First-principles data

We ran DFT (PBEsol) on the (110) facet of RuSn₄ [Ccce] (8.2 Å thick film) and found that its WF is 4.39 eV.
When Y₂GaSi₂ [P4/mbm] is calculated with MS-PBEl, the mean density of states in a window of roughly ±0.4 eV centred on E_F is 0.355 states/eV per atom.
We ran rev-vdW-DF2 on Zr₂SeTe₃ [Pm] and found that its heat of formation is -1.01 eV/atom.
We ran hybrid DFT (HSE06) on the neutral rhodium vacancy (VRh) (site 1 of 3) in Sr₂IrRh₄Sb₃ [P4̄m2] (30-atom supercell, referenced to the pure elements) (remark: doubtful: it includes the strain energy of another functional's geometry) and found that its energy of formation is 1.61 eV.
We ran DFT (r2SCAN) on WRu [Pmma] and found that its V/N is 14.8 A^3/atom.
When the (100) facet of In₃Ga₂P₅ [C2] (9.0 Å thick film) is calculated with DFT (LDA), the electron affinity χ is 3.66 eV.
When the (101̄1) facet of AlB₂ [P6/mmm] (18.3 Å thick film) is calculated with hybrid DFT (HSE06), the mean density of states in a window of roughly ±0.2 eV centred on E_F is 0.076 states/eV per atom.
We ran MS-B86bl on the (010) surface of In5P4Sb [Cm] (8.5 Å film) (remark: doubtful: it includes the strain energy of another functional's geometry) and found that its E_surf is 0.46 J/m².
When the (001) facet of Sc₂S₃ [Fddd] (16.4 Å thick film) is calculated with r²SCAN+D3(BJ), the electron affinity χ is 4.23 eV.
We ran r²SCAN+rVV10 on Al5PNAsSb2 [Cm] (remark: doubtful: it includes the strain energy of another functional's geometry) and found that its heat of formation is -0.44 eV/atom.
We ran DFT (PBEsol) on a (100) slab of K₂CdSiTe₄ (thickness ≈ 13 Å, indices referred to the ordered cell) and found that its calculated direct band gap is 1.307 eV.
We ran DFT (r2SCAN) on CoPdHf₃Si₄ [Cm] and found that its V/N is 15.5 A^3/atom.
We ran MACE-MPA-0 (machine-learned potential) on CrFePd3Pt3 [Amm2] and found that its heat of formation is -0.18 eV/atom.
When Hf substituting for Zr in Zr3Au3Cu2 [P-62m] (1 in 9) is calculated with DFT (PBEsol), the mean density of states in a window of roughly ±0.4 eV centred on E_F is 0.882 states/eV per atom.
When Cu₂VSe₂S₂ [Cmm2] is calculated with r²SCAN+D3(BJ), the mean density of states in a window of roughly ±0.4 eV centred on E_F is 0.636 states/eV per atom and the energy relative to the composition-weighted average of Cu₂VS₄ and Cu₂VSe₄ in their P4̄2m forms is -3.468 meV/atom.
When the (100) facet of NaMg₂AlS₄ [I4̄2m] (6.0 Å thick film) is calculated with WC, the electron affinity χ is 3.40 eV.
When a (100) slab of BaMgAsF (about 11 Å thick, orientation given in the ordered crystal's axes, with bismuth in place of the outermost arsenic) is calculated with DFT (PBEsol), the calculated E_gap is 0.31 eV.
We ran MS-B86bl on the (112̄0) facet of SrAg₂Zn [R3m] (4.5 Å thick film) and found that its calculated E_gap is 0.00 eV.
When the neutral lithium vacancy (VLi) in LiF₂H [P6₃/mmc] (simulation box of 32 atoms) is calculated with r²SCAN+rVV10, the total spin moment per cell is 1 Bohr magnetons and the maximum spin magnetic moment on a single atom is 0.134 Bohr magnetons.
When TmPd₂Si₂ [I4/mmm] is calculated with BEEF-vdW, the mean density of states in a window of roughly ±0.2 eV centred on E_F is 1.752 states/eV per atom, the spin polarization near the Fermi level is -68.81 % and the maximum spin magnetic moment on a single atom is 1.370 Bohr magnetons.
When the (001) facet of Ba₂In₂O₅ [C2/m] (17.8 Å thick film) is calculated with MACE-MPA-0+D3(BJ) (machine-learned potential), the E_surf is 1.16 J/m².
We ran DFT (r2SCAN) on the (010) facet of PtNi₅Al₆ [Cmmm] (18.5 Å thick film) and found that its E_surf is 1.76 J/m².
We ran HISS on the neutral copper vacancy (VCu) in MoCuAl₂ [P4/mmm] (simulation box of 32 atoms) (remark: doubtful) and found that its total spin moment per cell is 5.242 Bohr magnetons.
We ran hybrid DFT (HSE06) on Y₃CuGeSe₇ [P6₃] and found that its calculated maximum bandgap in the neighbourhood of the Fermi energy is 2.097 eV and its calculated energy of the lowest unoccupied state relative to the highest occupied state is 2.097 eV.
We ran DFT (PBEsol) on the neutral yttrium vacancy (VY) in Y₂AuZn₇ [P4̄m2] (simulation box of 30 atoms) and found that its mean density of states in a window of roughly ±0.4 eV centred on E_F is 0.518 states/eV per atom.
When the (010) surface of Zr2Ru3PdSi3 [Amm2] (5.4 Å film) is calculated with hybrid DFT (HSE06), the WF is 3.80 eV.
When a neutral Ba vacancy (14-fold site) in Ba3In3Ga2 [P63/mmc] (32-atom cell) is calculated with DFT (r2SCAN), the mean outward relaxation of the nearest neighbours around the defect is -0.064 Å and the largest host-atom relaxation distance is 0.451 Å.
When the neutral oxygen vacancy (Vac_O) in LuVNO [P4/mmm] (32-atom supercell, referenced to the pure elements) is calculated with DFT (r2SCAN), the energy of formation is 5.94 eV.
When tetragonal BaO₂ is calculated with DFT (LDA), the V/N is 15.7 A^3/atom. When it is measured, the volume is 16.52 Å³/atom (diffraction).
When Cu substituting for Ni in TiRuNiAl [F-43m] (1 in 8) is calculated with DFT (r2SCAN), the substitution energy E_sub is 0.79 eV.
When Fe2TlSnO6 [R3] is calculated with PBEsol+DMFT, the largest local d moment surviving at long times in the paramagnet is 4.753 Bohr magnetons and the largest instantaneous d-electron local moment is 4.777 Bohr magnetons.
We ran DFT (r2SCAN) on HfTi₇Al₂N₆ [P3m1] and found that its calculated energy of the lowest unoccupied state relative to the highest occupied state is 0.000 eV.